Calculated properties

antifluorite Mg₂Si by GW (G₀W₀@PBE) → computed energy band gap 0.54 eV; vs measured: band gap = 0.78 eV (antifluorite)
zirconium titanium nitride (ZrTiN₂) (No. 123) by vdW-DF-cx → computed energy band gap 0.00 eV
LuY2O4Cl (P4/mmm), at 9 GPa by GGA-PBEsol → computed energy band gap 0.71 eV
villiaumite (NaF) by r²SCAN → computed energy band gap 7.40 eV; vs measured: band gap = 11.5 eV
scandium lead niobium oxide (ScPb₂NbO₆) (No. 123) by GGA-PBEsol → computed energy band gap 1.34 eV; vs measured: ScPb2NbO6 (alloy, Pm-3m): band gap = 3.2 eV (optical absorption edge)
In3V3N8 (P-6), -1.6% biaxial strain in the (0001) plane by GGA-PBE (remark: doubtful: the gap is so narrow that the bands may be crossed or inverted) → computed energy band gap 0.14 eV
ZnGeI₆, free-standing 2D crystal by PBE0@PBE → computed energy band gap 1.78 eV
β-NaFeO2-type LiInS₂ by HSE06@PBE → computed energy band gap 3.12 eV; vs measured: band gap = 3.57 eV (orthorhombic wurtzite-type (beta-NaFeO2 type), single crystal, 300 K, optical absorption edge)